Computed values

Crystal, Space group, Case, Functional, Remark, Result, observed
RuFrF6, "R-3, rhombohedral", -, PBEsol, doubtful: two programs disagree under PBEsol, max. atomic spin moment m_s 1.724 μB, -
CoNbSi, "F-43m, cubic", +4.5% [111] uniaxial strain, rSCAN, -, energy difference ΔE with respect to the unstrained lattice 24.37 meV atom⁻¹; uniaxial stress σ (positive in tension) 11.80 GPa, -
Zn5Mg3S7Se, "P3m1, trigonal", -, HLE16, -, hole effective mass m_h* harmonically averaged over directions 0.669 m_e, -
B4 zinc(II) oxide, -, -2.4% (10-10) biaxial strain, PBEsol, without LO-TO splitting, highest optical phonon frequency at Γ 537 1/cm, "unstrained ZnO (P63mc): highest zone-centre phonon = 551.7 cm⁻¹ (single crystal, 10 K, inelastic neutron scattering)"
Ge2SiC, "Pmm2, orthorhombic", -1.5% (001) biaxial strain, r2SCAN, "doubtful: the k-mesh, or the interpolation on it, may be too coarse", largest Si–ligand distance in the first coordination shell 1.888 Å; lattice strain perpendicular to the (001) planes 1.073 %, -
SnGe3Se8, P-4, -, PBEsol, -, c13 19.47 GPa; c33 33.70 GPa; c44 17.98 GPa; VRH Poisson's ratio 0.252; polycrystalline longitudinal sound velocity 2.492 km/s; S-wave velocity of the polycrystalline material 1.435 km/s, -
YCaSe2, "P4/mmm, tetragonal", -, M06-SX, -, calculated E_gap 0.0 eV, -
LiSrAs, "P63/mmc, hexagonal", -, HISS, -, volume 24 Å^3/atom, "LiSrAs (Pnma): volume = 23.13 Å³/atom (295 K, diffraction)"
CaKAs, "P4/nmm, tetragonal", -, PBEsol, -, static dielectric constant 15, -
Li2BaGeSe2S2, Fmm2, -, r2SCAN, -, lowest zone-centre optic mode frequency (negative when imaginary) 72.29 1/cm, -
Al3WTa2, "R-3m, rhombohedral", -, PBEsol, -, electrical resistivity at 300 K 82 micro-ohm cm, -
Al2PtCu, "Cmmm, orthorhombic", -, r2SCAN+SOC, -, volume 14 Å^3/atom, -